{"formula": "Ga4TeSeS2", "sg": "P3m1", "xc": "r²SCAN+D3(BJ)", "ρ_calc [g/cm^3]": 4.682, "average nearest-neighbor distance ⟨dNN⟩ [Å]": 2.428, "cell parameter a [Å]": 3.756, "c lattice constant [Å]": 15.95, "mean bond length between the Ga site and its 4 nearest neighbours [Å]": 2.445}
{"formula": "c-boron monophosphide", "xc": "r2SCAN", "ρ_calc [g/cm^3]": 2.968, "average nearest-neighbor distance ⟨dNN⟩ [Å]": 1.965, "cell parameter a [Å]": 4.539, "mean bond length between the P site and its 4 nearest neighbours [Å]": 1.965, "expt.": "density = 2.9 g/cm³ (sphalerite, low-temperature form), a = 4.54 Å (cubic)"}
{"formula": "L12 Fe3Pd", "sg": "Pm-3m, #221", "xc": "PBE", "ρ_calc [g/cm^3]": 8.792, "average nearest-neighbor distance ⟨dNN⟩ [Å]": 2.635, "cell parameter a [Å]": 3.726, "mean bond length between the Fe site and its 12 nearest neighbours [Å]": 2.635, "expt.": "a = 3.818 Å (diffraction)"}
{"formula": "C2SiN4", "sg": "Cc, #9", "xc": "PBE", "ρ_calc [g/cm^3]": 3.386, "average nearest-neighbor distance ⟨dNN⟩ [Å]": 1.450, "cell parameter a [Å]": 5.935, "unit-cell parameter b [Å]": 8.762, "c lattice constant [Å]": 4.879, "angle β between the conventional lattice vectors a and c [degrees]": 123.3}
{"formula": "PtNiSi", "sg": "F-43m", "case": "-1.5% biaxial strain in the (110) plane", "xc": "PBEsol", "ρ_calc [g/cm^3]": 11.53, "average nearest-neighbor distance ⟨dNN⟩ [Å]": 2.341, "smallest first-neighbour distance of silicon [Å]": 2.336, "distance from Si to its farthest first-shell neighbor [Å]": 2.390, "ε⊥ (normal to the (110) plane) [%]": 1.850}
{"formula": "SnNaS2", "sg": "Fd-3m, #227", "xc": "PBEsol", "ρ_calc [g/cm^3]": 3.981, "average nearest-neighbor distance ⟨dNN⟩ [Å]": 2.752, "cell parameter a [Å]": 11.12}
{"formula": "CrLa2O4", "sg": "I4/mmm, #139", "xc": "PBEsol", "ρ_calc [g/cm^3]": 7.203, "average nearest-neighbor distance ⟨dNN⟩ [Å]": 2.081, "cell parameter a [Å]": 3.844, "c lattice constant [Å]": 12.29, "mean bond length between the Cr site and its 4 nearest neighbours [Å]": 1.922}
{"formula": "CsCl-type ruthenium monosilicide", "sg": "Pm-3m, #221", "xc": "PBEsol", "ρ_calc [g/cm^3]": 8.697, "average nearest-neighbor distance ⟨dNN⟩ [Å]": 2.521, "cell parameter a [Å]": 2.911, "mean bond length between the Ru site and its 8 nearest neighbours [Å]": 2.521, "expt.": "density = 8.5 g/cm³ (β, B2), a = 2.909 Å (CsCl type)"}
{"formula": "SnGe4C", "sg": "C2", "xc": "PBEsol", "ρ_calc [g/cm^3]": 6.254, "average nearest-neighbor distance ⟨dNN⟩ [Å]": 2.145, "cell parameter a [Å]": 8.228, "unit-cell parameter b [Å]": 8.088, "c lattice constant [Å]": 6.723, "angle β between the conventional lattice vectors a and c [degrees]": 90.31}
{"formula": "ideal β-cristobalite GeO2", "sg": "Fd-3m", "xc": "LDA", "ρ_calc [g/cm^3]": 2.827, "minimum distance from Ge to any other atom [Å]": 1.709, "expt.": "GeO2 (phase not stated): density = 4.25 g/cm³"}
{"formula": "zinc germanium diarsenide", "sg": "P-4m2, #115", "xc": "PBEsol", "ρ_calc [g/cm^3]": 5.325, "average nearest-neighbor distance ⟨dNN⟩ [Å]": 2.429, "cell parameter a [Å]": 3.983, "c lattice constant [Å]": 5.658, "minimum distance from Zn to any other atom [Å]": 2.415, "expt.": "ZnGeAs2 (chalcopyrite, I-42d): density = 5.32 g/cm³"}
{"formula": "SnTaS2Se2", "sg": "P-6m2, #187", "xc": "PBE+D3(BJ)", "ρ_calc [g/cm^3]": 6.698, "average nearest-neighbor distance ⟨dNN⟩ [Å]": 2.604, "cell parameter a [Å]": 3.500, "c lattice constant [Å]": 12.19, "mean bond length between the Sn site and its 6 nearest neighbours [Å]": 2.594}